DFT results

| crystal | symmetry | case | functional | remark | result | experiment |
|---|---|---|---|---|---|---|
| tantalum niobium vanadium nitride (Ta3NbV2N6) | P3 | - | WC | - | density of states within about 0.4 eV of the Fermi level 0.205 states/eV per atom | - |
| hafnium niobium nitride (Hf3NbN4) | Pm-3m | neutral point defect Hf_Nb, 32 atoms/cell | RPBE | doubtful | density of states within about 0.4 eV of the Fermi level 0.347 states/eV per atom | - |
| Co3GeNiSi | Pm | - | WC | - | density of states within about 0.4 eV of the Fermi level 0.895 states/eV per atom; spin polarisation near the Fermi level -26.79 %; largest spin moment on one atom 0.702 μB | - |
| Ir-Cu-Al compound IrCu4Al5 | P4/m | neutral point defect V_Al (8-fold site), 30 atoms/cell | vdW-DF-cx | - | density of states within about 0.4 eV of the Fermi level 0.271 states/eV per atom | - |
| ordered W0.75Mo0.25Si2 | P2/m | - | PBEsol | - | density of states within about 0.4 eV of the Fermi level 0.123 states/eV per atom | - |
| CaF2-type Ga2Pt | - | point defect Pb_Pt, substituted fraction x = 1/8 | WC | - | density of states within about 0.4 eV of the Fermi level 0.373 states/eV per atom | - |
| Si7C3Ge4 | R3m | - | PBEsol | - | density of states within about 0.4 eV of the Fermi level 0.135 states/eV per atom | - |
| GaGe2SbTe5 | P3m1 | - | LDA | - | density of states within about 0.4 eV of the Fermi level 0.341 states/eV per atom | - |
| Fe-Co-Ni compound FeCoNi | P3m1 | - | PBEsol | - | density of states within about 0.4 eV of the Fermi level 1.234 states/eV per atom; spin polarisation near the Fermi level -45.82 %; largest spin moment on one atom 2.364 μB | - |
| NbPt2Al3 | Pmc21 | Pd substituting for Pt (9-fold site), 12.5% Pd | PBE | - | density of states within about 0.4 eV of the Fermi level 0.464 states/eV per atom | - |
| BaCaNbO6Ti | P4mm | - | r²SCAN | - | density of states within about 0.4 eV of the Fermi level 0.216 states/eV per atom | - |
| ordered Zr0.5Ti0.5Cu | Cm | point defect Ag_Ti (6-fold site), 16.7% Ag substitution | PBEsol | - | density of states within about 0.4 eV of the Fermi level 0.992 states/eV per atom | - |
| AlB2Fe2 MAB phase | - | point defect C_B, 10% C substitution | PBEsol | - | density of states within about 0.4 eV of the Fermi level 0.486 states/eV per atom; spin polarisation near the Fermi level -12.58 %; net spin moment of the cell 11.98 μB; largest spin moment on one atom 1.262 μB | - |
| CuFeSe2 | P-42m | neutral Fe-on-Cu antisite (10-fold site), 32-atom cell | r²SCAN | - | density of states within about 0.4 eV of the Fermi level 0.130 states/eV per atom; spin polarisation near the Fermi level 9.15 %; net spin moment of the cell 2.997 μB; largest spin moment on one atom 3.242 μB | - |
| fcc Ir | Fm-3m | - | r²SCAN | - | density of states within about 0.4 eV of the Fermi level 0.894 states/eV per atom; Drude plasma energy (mean over directions) 10.88 eV; resistivity times mean free path, ρλ (mean over directions) 3.697 10⁻¹⁶ Ω m² | Ir (Fm-3m): product of resistivity and mean free path = 3.8 10⁻¹⁶ Ω m² (film, 295 K, by Fuchs' model, Fuchs-Sondheimer fit of resistivity against thickness) |
| Cu-Al compound Cu2Al3 | P-3m1 | neutral point defect Cu_i, 45 atoms/cell | r²SCAN | - | density of states within about 0.4 eV of the Fermi level 0.222 states/eV per atom | - |
| Hf6NbN7 | R-3m | - | PBE | - | density of states within about 0.4 eV of the Fermi level 0.316 states/eV per atom | - |
| cadmium tin antimonide (CdSnSb2) | R3m | point defect Ga_Sn, substituted fraction x = 1/7 | r²SCAN | - | density of states within about 0.4 eV of the Fermi level 0.197 states/eV per atom | - |
| GePd6Si2 | P3 | neutral point defect Si_Pd (11-fold site), 27 atoms/cell | r²SCAN+rVV10 | - | density of states within about 0.4 eV of the Fermi level 0.244 states/eV per atom | - |
| tungsten titanium carbide (WTi3C4) | R-3m | point defect P_C (next to 3 Ti and 3 W), substituted fraction x = 1/16 | PBE | - | density of states within about 0.4 eV of the Fermi level 0.227 states/eV per atom | - |
| MoB2 | P63/mmc | - | LDA | doubtful | density of states within about 0.4 eV of the Fermi level 0.293 states/eV per atom | - |
| Ge2MoSi4W2 | Fmm2 | neutral point defect V_Si (next to 2 Ge, 3 Mo, 3 Si and 2 W), 27 atoms/cell | r²SCAN | - | density of states within about 0.4 eV of the Fermi level 0.344 states/eV per atom | - |
| strontium zinc antimonide (SrZn2Sb2) | P-3m1 | neutral point defect V_Sb, 30 atoms/cell | r²SCAN | - | density of states within about 0.4 eV of the Fermi level 0.118 states/eV per atom | - |
| In6N5P | P3m1 | point defect Sn_In (site 1 of 6), 16.7% Sn substitution | LDA+SOC | doubtful | density of states within about 0.4 eV of the Fermi level 0.186 states/eV per atom | - |